Simulation summary

## Ga1 In1 Se2, 2D slab
PBEsol results
remark: doubtful
electron affinity: 3.67 eV

## WZ aluminium arsenide, (11-20) surface, 12.1 Å thick film
PBEsol results
electron affinity: 3.93 eV
measured: AlAs (F-43m): electron affinity 3.5 eV (approximate value)

## As1 F1 Mo1 (R3m), 2D slab, number of layers: 1
LAK results
remark: doubtful
electron affinity: 4.42 eV

## dicalcium nitride hydride (Ca2NH) (P-3m1), (11-20) surface, 10.4 Å thick film
HSE06@PBE results
electron affinity: 1.50 eV

## Cl1 F1 Na2 (P4/mmm), (110) surface, 10.6 Å thick film
PBE results
electron affinity: 1.73 eV

## brookite titanium(IV) oxide (Pbca), (010) surface, 9.3 Å thick film
PBE results
electron affinity: 5.29 eV
measured: TiO2 (phase not stated): electron affinity 4.2 eV (approximate, solar cell photoanode)

## Al1 In1 S2, 2D slab
PBE results
remark: doubtful
electron affinity: 4.63 eV

## Ge1 S2 Se2 Sn1 (Pm), 2D slab, number of layers: 1
LDA results
remark: doubtful
electron affinity: 5.70 eV

## zinc-blende AlP (F-43m), (110) surface, 15.6 Å film
HSE06 results
electron affinity: 4.26 eV

## Ge2N2O (Cmc21), (010) surface, 8.8 Å film
HSE06@PBE results
electron affinity: 4.59 eV

## 3C-gallium monophosphide, (110) surface, 11.7 Å thick film
PBE results
electron affinity: 4.12 eV
measured: electron affinity 3.45 eV (single crystal, (110) face, cleaved surface, approximate preliminary value, photoemission)

## potassium sulfhydrate (KHS) (P21/m), (010) surface, 12.2 Å thick film
PBE results
electron affinity: 1.73 eV

## orthorhombic ZnSiN2 (Pna21), (100) surface, 7.9 Å film
AM05 results
electron affinity: 3.32 eV

## Br1 P1 Zn2, 2D slab
revPBE+D3(BJ) results
remark: doubtful
electron affinity: 3.75 eV

## As1 Ga2 I1 (Cm), 2D slab, number of layers: 1
r2SCAN results
remark: doubtful
electron affinity: 4.32 eV

## Ge3 Si1 (P3m1), (11-20) surface, hydrogen-terminated film, 11.8 Å thick
PBE results
electron affinity: 3.55 eV

## SnGeTe2 (Cm), (010) surface, 8.6 Å film
PBEsol results
electron affinity: 4.06 eV

## ε-InSe (P-6m2), sheet, 3 layers
PBE0@PBE results
electron affinity: 4.24 eV
measured: InSe (layered, R3m): electron affinity 4.45 eV (few layers)

## wurtzite indium mononitride, (10-10) surface, 9.2 Å thick film
HSE06 results
electron affinity: 4.66 eV
measured: InN (P63mc): electron affinity 5.7 eV

## Al2 Cd1 Sb4 Sn1 (Cm), (010) surface, 11.2 Å thick film
PBEsol results
electron affinity: 4.38 eV

## calcium nitride chloride (Ca2NCl) (R-3m), (11-20) surface, 5.4 Å thick film
HSE06@PBE results
electron affinity: 1.89 eV

## dipotassium trisulfide (K2S3) (Cmc21), (100) surface, 14.3 Å thick film
PBE0@PBE results
electron affinity: 2.64 eV

## Bi1 Cl2 O2 Y1, 2D slab
PBEsol results
electron affinity: 3.21 eV

## Nb2AsP (Pc), (010) surface, 14.3 Å film
PBEsol results
electron affinity: 4.06 eV